According to HSE06 hybrid DFT, monoclinic ordered ZnGa0.5Al0.5 (space group C2/m, No. 12) ((001)-plane biaxial strain: +2.4%) has a mean in-plane stress σ∥ (positive = tensile) of 2.111 GPa.
According to r2SCAN meta-GGA, monoclinic KAgZnO2 (space group C2/m, No. 12) (remark: doubtful) has a hole effective mass mh* harmonically averaged over directions of 0.726 mₑ.
According to DFT-LDA, rhombohedral KAg2PCl6 (space group R3, No. 146) (remark: doubtful: it includes the strain energy of another functional's geometry) has an E_f of -0.9 eV per atom.
At the BEEF-vdW level, tetragonal NiPt5 (space group P4/mmm, No. 123) (remark: doubtful) shows a magnetic moment per atom of 0.3 Bohr magnetons per atom.
At the HSE06 hybrid DFT level, rhombohedral Zr2Co3Ni (space group R-3m, No. 166) ((10-10)-plane biaxial strain: +1.5%) shows a cell volume per atom of 14 A^3/atom.
According to r²SCAN+D3(BJ), tetragonal Sn4Ta4TeSe3 (space group I4mm, No. 107) ((001)-plane biaxial strain: +1%) has a lattice constant a of 5.399 Å, a unit cell dimension c of 19.28 Å, a mass density of 9.240 g cm⁻³, a mean nearest-neighbor separation of 2.769 Å, a shortest Ta–neighbor distance in the first coordination shell of 2.679 Å and a longest Ta–neighbour distance in the first coordination sphere of 3.243 Å.
At the mBJ level, monoclinic Li3VO4 (trilithium vanadate) (space group P2/c, No. 13) (cell parameters taken from Li3NbO4) shows a calculated VBM–CBM gap of 3.2 eV. Experimentally, unstrained Li3VO4 (Pmn21) has an optical gap of 3.87 eV (single crystal, UV-visible transmission edge).
According to rVV10, triclinic C10H14FeN4O12 (space group P-1, No. 2) has a lowest zone-center optical phonon frequency (negative if imaginary) of 64.66 1/cm.
According to SevenNet-l3i5 (machine-learned potential), cubic Pb2AlNbO6 (space group Fm-3m, No. 225) (remark: without LO-TO splitting) has a highest phonon wavenumber at q = 0 (without LO–TO splitting) of 782 1/cm.
At the DFT (PBEsol) level, tetragonal TiNb4C4 (space group I4/m, No. 87) (+1% strain applied along the [110] axis) shows a cell volume per atom of 12 A^3/atom.
At the HSE06 hybrid DFT level, triclinic Sn2Te3 (space group P1, No. 1) ((001)-plane biaxial strain: -0.5%) shows a longest Sn–neighbour distance in the first coordination sphere of 3.729 Å and a strain perpendicular to the (001) plane of 0.163 %.
At the DFT-LDA level, SrAuAl2Ge (space group I4mm) (at 1.5 GPa) shows a DOS within ~0.2 eV of EF of 0.254 states/eV per atom.
At the PBEsol+DMFT level, rhombohedral MgVBr6 (space group R-3, No. 148) ((0001)-plane biaxial strain: -3%) shows a largest long-lived d-shell local moment in the paramagnetic state of 1.219 μB, a largest instantaneous d-shell moment m_inst of 1.892 μB and a quasiparticle mass enhancement factor m*/mb of 2.363.
At the DFT-LDA level, cyclohexaselenium (elemental selenium) shows a hole effective mass mh* harmonically averaged over directions of 1.224 mₑ. When Se (trigonal, P3121) is measured, the hole mass is 1.4 m_e (density-of-states).
At the DFT (PBEsol) level, rhombohedral MgIn2SiO6 (space group R-3, No. 148) (cell parameters taken from MgY2SiO6) shows a single-crystal elastic constant C13 of 61.53 GPa, a single-crystal elastic constant C33 of 276.2 GPa, a single-crystal elastic constant C44 of 75.73 GPa, a VRH Poisson's ratio of 0.260, an aggregate compressional wave velocity VP of 6.624 km/s and a S-wave velocity of the polycrystalline material of 3.770 km/s.
At the WC level, trigonal ordered Hf0.75Ti0.25P (space group P-3m1, No. 164) (remark: doubtful: it includes the strain energy of another functional's geometry) shows an E − E(P3m1 ordering) of 2.717 meV/atom.